Calculated properties

AlP [P42/mnm] | r²SCAN | total (electronic + ionic) dielectric constant: 9.4; vs experiment: AlP (zincblende, F-43m): static permittivity 9.8
Hf1 Rh2 Zn1 [P4/mmm] | r²SCAN+SOC | ΔHf: -0.88 eV per atom
Ag2 P1 Se4 [I4̄2m] | PBEsol (remark: doubtful: it relaxed to a cell whose proportions differ from the given one's by over 8%; without LO-TO splitting) | highest phonon wavenumber at q = 0 (without LO–TO splitting): 415 1/cm
ordered Ga₀.₆Al₀.₄P₀.₂As₀.₈ [R3m] | GFN1-xTB (tight binding) | bulk elastic modulus: 63 GPa
ordered BaAs₀.₂₅P₂.₇₅ [P1] | HSE06 | ΔHf: -0.77 eV per atom
Ti2IrAg [P4/mmm] | PBEsol+DMFT | largest lasting magnetic moment of any d shell in the paramagnetic regime: 0.232 Bohr magnetons | max. d-shell μ_inst: 1.635 Bohr magnetons | quasiparticle mass enhancement 1/Z: 1.231
Fe5 Ga1 [Cmmm], under biaxial strain of +0.8% in the (001) plane | r²SCAN+rVV10 | magnetic moment: 2.19 Bohr magnetons per atom
TiTaW2Mo4 [P4/mmm] | AM05 | volume: 15.5 Å^3/atom
Ag1 In1 [Amm2] | LDA | calculated E_gap: 0.00 eV
Br2 Cd1 Cl1 K1 [P2₁/m], at the lattice parameters of RbCdClBr₂ | PBEsol | calculated E_gap: 2.88 eV
high-pressure delta-V₂O₅, under biaxial strain of +4.5% in the (010) plane | PBEsol | calculated E_gap: 1.22 eV; vs experiment: unstrained V2O5 (Pmmn): band gap 2.2 eV (indirect)
Au1 Cu1 Ga1 La1 [R3m] | PBEsol | bulk elastic modulus: 87 GPa
ordered SrS₀.₇₅Se₀.₂₅ [P4/mmm], under 0.5 GPa | r²SCAN-L | calculated direct gap Eg,dir: 2.613 eV
HgMg3S3Se [R3m] | PET-OMAD-S (machine-learned potential) (remark: without LO-TO splitting) | highest phonon wavenumber at q = 0 (without LO–TO splitting): 373 1/cm
ordered AlAs₀.₅Sb₀.₅ [Pmm2] | HSE06 | calculated E_gap: 1.22 eV
Mo1 P1 [Cmcm] | HISS | calculated E_gap: 0.00 eV; vs experiment: Mo1 P1 (P-6m2): band gap 0 eV (a metal, no gap)